Calculated properties

## tetragonal Dy2Au2Sn in P42/mnm
r2SCAN results
mean Bader charge on dysprosium atoms: 1.66 e
mean Bader charge on gold atoms: -1.43 e
mean Bader charge on tin atoms: -0.45 e

## monoclinic Ba8Sn2Ge in C2/m
r2SCAN results
density of states at the Fermi level: 0.41 per eV per atom

## orthorhombic chromium sulfur bromide in Pmmn
r2SCAN+rVV10 results
unsigned quadrupole coupling constant (QCC) of S: 3.64 MHz
highest zero-field quadrupole resonance frequency of the S nuclei: 2.00 MHz
electric field gradient Vzz at Br: -21.9 ×10²¹ V/m²
electric field gradient asymmetry η at the bromine nucleus: 0.06
unsigned quadrupole coupling constant (QCC) of Br: 163 MHz
highest zero-field quadrupole resonance frequency of the Br nuclei: 81.6 MHz

## Hf4NiP in P4/mcc
r2SCAN results
width of the photon-energy range with hyperbolic dispersion: 0.00 eV
average interband ε₂ between 800 and 2500 nm: 45

## hexagonal Sc6IrGe2 in P-62m
r2SCAN results
plasma frequency: 1.87 eV
r.m.s. Fermi speed: 2.01 ×10⁵ m/s
λ × ρ0: 31.9 ×10⁻¹⁶ Ω m²
minimum plasma frequency: 1.45 eV
ħω_p (max): 2.50 eV
ρλ product along the best axis: 19.2 ×10⁻¹⁶ Ω m²

## triclinic KScSn2Cl8 in P-1
r2SCAN+rVV10 results
occupation n_3p per Cl atom: 5.5
normalized first moment of the occupied Cl 3p projected density of states about the VBM: -2.16 eV

## tetragonal Nb2PdAu in P4/mmm
r2SCAN results
cell volume per atom: 17 Å^3/atom

## triclinic Mn3(SeO3)3·H2O in P-1
HSE06 results
max abs(m) in Mn atomic spheres: 4.28 μB
expt.: ordered moment 4.2 μB (triclinic selenite hydrate, for Mn, 2 K, neutron powder diffraction)